HgMgGe2P4 (I-4, no. 82) was studied in PBEsol, where its average volume per atom equals 22 Å³/atom. Within BLYP, ScCs2Br5 (P4/mmm, no. 123) is found to have an average volume per atom of 47 Å³/atom. C3BrN (P21/m) was studied in PBEsol+D3, where its average volume per atom equals 17 Å³/atom. C6H12O6Re2S2 (P-1, no. 2) (at 4 GPa) was studied in r2SCAN+rVV10, where its average volume per atom equals 9 Å³/atom. As measured, C6H12O6Re2S2 (P-1) at ambient pressure has a volume of 11.32 Å³/atom (173 K, diffraction). Within PBEsol, silver aluminum selenide (AgAlSe2) (I4/mcm, no. 140) is found to have an average volume per atom of 21 Å³/atom. Experimentally, AgAlSe2 (I-42d) has a volume of 23.83 Å³/atom (diffraction). Ni3Te4 (R-3m, no. 166) (at 5 GPa) was studied in PBEsol, where its average volume per atom equals 19 Å³/atom. Within rev-vdW-DF2, SiBi4Te7 (P-3m1) (-1.5% biaxial strain in the (0001) plane) is found to have an average volume per atom of 33 Å³/atom. WC-type vanadium carbide was studied in r²SCAN, where its average volume per atom equals 9 Å³/atom. When VC (Fm-3m) is measured, the volume is 9.14 Å³/atom (diffraction). Within PET-MAD-S 1.6+D3(BJ) (machine-learned potential), InCuBr4 (C2/m, no. 12) (-2.4% biaxial strain in the (100) plane) is found to have an average volume per atom of 25 Å³/atom. Within PBEsol, BiIn3Cu4 (C2/c, no. 15) is found to have an average volume per atom of 19 Å³/atom. Within rMS-RPBEl, UReB3 (P63/mmc) is found to have an average volume per atom of 11 Å³/atom. As measured, it has a volume of 11.40 Å³/atom (diffraction). CuRu4 (Immm, no. 71) was studied in r²SCAN, where its average volume per atom equals 13 Å³/atom. Nb5S2 (I4/mmm, no. 139) was studied in r2SCAN+D3(BJ), where its average volume per atom equals 17 Å³/atom. Within r2SCAN+D3(BJ), C4F12O5Sb2 (C2/c, no. 15) (at 4 GPa) is found to have an average volume per atom of 12 Å³/atom. As measured, C4F12O5Sb2 (C2/c) at ambient pressure has a volume of 14.76 Å³/atom (diffraction). Within r²SCAN, Sr2Ni2SnSi3 (Cm) (+0.75% uniaxial strain along [100]) is found to have an average volume per atom of 20 Å³/atom. A15 V3Au (Pm-3n) (-2% uniaxial strain along [110]) was studied in CHGNet 0.3.0 (machine-learned potential), where its average volume per atom equals 14 Å³/atom. Measurements on unstrained V3Au (Pm-3m) find a volume of 15.57 Å³/atom (diffraction). Within PET-OMat-S (machine-learned potential), Cr2Ti2HfN5 (R3m, no. 160) (+1.6% biaxial strain in the (0001) plane) is found to have an average volume per atom of 10 Å³/atom. Ni3CoPd2Ir2Si4 (Amm2, no. 38) was studied in r²SCAN, where its average volume per atom equals 12 Å³/atom. Within r²SCAN, La4Ir3Ge (Pmm2) is found to have an average volume per atom of 25 Å³/atom. Cu4CoNb (F-43m, no. 216) was studied in PET-OMat-S (machine-learned potential), where its average volume per atom equals 13 Å³/atom. CdPb2Br6 (P-31m, no. 162) was studied in r2SCAN+rVV10, where its average volume per atom equals 33 Å³/atom. Within HSE06, NiIrSr (Imma, no. 74) (+1.6% uniaxial strain along [100]) is found to have an average volume per atom of 18 Å³/atom. Ce2S2Cl5 (Cmmm, no. 65) was studied in PBEsol, where its average volume per atom equals 34 Å³/atom. Al3Ga3In2As8 (P3m1, no. 156) (-2.4% biaxial strain in the (10-10) plane) was studied in r²SCAN, where its average volume per atom equals 23 Å³/atom.